formula	space group	system	functional	remark	result	observed
LiAgCl₂ (lithium silver chloride)	R3̄m, rhombohedral	-2% uniaxial strain parallel to [0001]	PET-MAD-S 1.6 (machine-learned potential)	-	volume 19.2 Å³/atom	-
PtTe₂ (platinum telluride)	-	nanosheet	PBE0@PBE	-	theoretical smallest direct gap 1.944 eV	-
Zr₂GeSiO₈	I4̄, tetragonal	-1.2% uniaxial strain parallel to [001]	LDA	-	theoretical band gap 4.05 eV	-
InGa₂Al₂As₅ (indium gallium aluminum arsenide)	R3m, rhombohedral	-	PET-OMat-S (machine-learned potential)	-	volume 24.8 Å³/atom	-
Zn₂InAl₃O₈ (zinc indium aluminum oxide)	R3̄m, rhombohedral	-	PBEsol	-	static permittivity 10.0	-
LiC (lithium carbide)	Immm, orthorhombic	-	PBE	-	lattice constant a 3.626 Å; lattice constant b 4.829 Å; lattice constant c 5.366 Å; density 1.339 g/cm³; mean distance to the nearest neighbour 1.727 Å; shortest distance from Li to its first shell of neighbours 2.195 Å	a = 3.652, b = 4.831, c = 5.434 Å (diffraction, on the paper's own axes), density 1.3 g/cm³ (orthorhombic)
PtCu₅Al₂ intermetallic	R3̄m, rhombohedral	under 4 GPa	r2SCAN	-	volume 12.3 Å³/atom	-
Sm3Fe4Si4	Immm	-	PBE	-	lattice constant a 4.185 Å; lattice constant b 6.582 Å; lattice constant c 13.64 Å	-
ZrWGa₆ intermetallic	C2/m, monoclinic	+2% (010) biaxial strain, out-of-plane dimension fixed	PBE	-	density of states within about 0.2 eV of the Fermi level 0.352 states/eV per atom; energy relative to the unstrained cell 10.29 meV/atom; mean in-plane stress, positive in tension 4.845 GPa	-
IrCuAl₂ intermetallic	P4/mmm, tetragonal	under 4 GPa	LAK	-	volume 13.1 Å³/atom	-
Nb₄VC₂N₃	Cm, monoclinic	under biaxial strain of -2% in the (001) plane	PBEsol	-	longest distance from V to its first shell of neighbours 2.279 Å; strain normal to the (001) plane 1.403 %	-
BaPbTi₂O₆ (barium lead titanium oxide)	P4/mmm, tetragonal	-	PBE	-	lattice constant a 4.000 Å; lattice constant c 7.986 Å; density 6.971 g/cm³; mean distance to the nearest neighbour 2.156 Å; shortest distance from Ti to its first shell of neighbours 1.967 Å; longest distance from Ti to its first shell of neighbours 2.026 Å	-
ordered Ga₀.₂Al₀.₈P	R3m, rhombohedral	-	PET-OMat-S+D3(BJ) (machine-learned potential)	without LO-TO splitting	top optical phonon 481 cm-1	-
RbF (rubidium fluoride)	Fm3̄m, cubic	-	PBE+D4	-	volume 23.2 Å³/atom	volume 22.43 Å³/atom (diffraction)
Mo4STe7	Pm	+1.2% shear strain between [100] and [001]	LDA	-	theoretical smallest direct gap 0.723 eV	-
Ta₂WCo₉ intermetallic	R3m, rhombohedral	-	r2SCAN	-	density of states within about 0.4 eV of the Fermi level 0.819 states/eV per atom	-